DFT results

InAlS3 in C2/m by HSE06@PBE => calculated smallest direct gap 2.057 eV
corundum-type gallium oxide, +1.5% biaxial strain in the (0001) plane by optB88-vdW => calculated smallest direct gap 2.657 eV; vs observed: unstrained Ga2O3 (α (corundum), R-3c): smallest direct gap 5.3 eV
GaAl2P3 in I-4m2, -2% biaxial strain in the (100) plane by DFT-LDA => calculated smallest direct gap 1.453 eV
In2GaAlO6 in R3, +2.4% biaxial strain in the (0001) plane, other dimensions held by DFT (PBE) => calculated smallest direct gap 1.684 eV
high quartz (silica), +1.5% uniaxial strain along [1-100], other dimensions held by r2SCAN+D3(BJ) => calculated smallest direct gap 6.466 eV; vs observed: unstrained SiO2 (P42/mnm): optical gap 8.75 eV (single crystal, 290 K, optical absorption threshold)
rock-salt zinc oxide in Fm-3m, +0.5% biaxial strain in the (001) plane by DFT-LDA => calculated smallest direct gap 2.609 eV; vs observed: unstrained ZnO (P63mc): band gap 3.3 eV (298 K)
2H-gallium phosphide by HSE06 hybrid DFT => calculated smallest direct gap 1.988 eV; vs observed: GaP (wurtzite, P63mc): band gap 2.13 eV (nanostructure, 4 K)
ordered InP0.75As0.25 in Amm2 by HSE06@PBE => calculated smallest direct gap 1.023 eV
ordered In0.5Ga0.5Se, sheet by WC => calculated smallest direct gap 1.410 eV
PbHg5Se6 in P3m1 by HSE06+D3(BJ) => calculated smallest direct gap 0.436 eV
ZrSi5N8 in I-4, +1.6% uniaxial strain along [100], other dimensions held by DFT (PBE) => calculated smallest direct gap 3.129 eV
anatase titanium dioxide in I41/amd, -0.75% uniaxial strain along [001] by GW (G0W0 from PBEsol) => calculated smallest direct gap 3.946 eV; vs observed: unstrained TiO2 (anatase, I41/amd): smallest direct gap 3.5 eV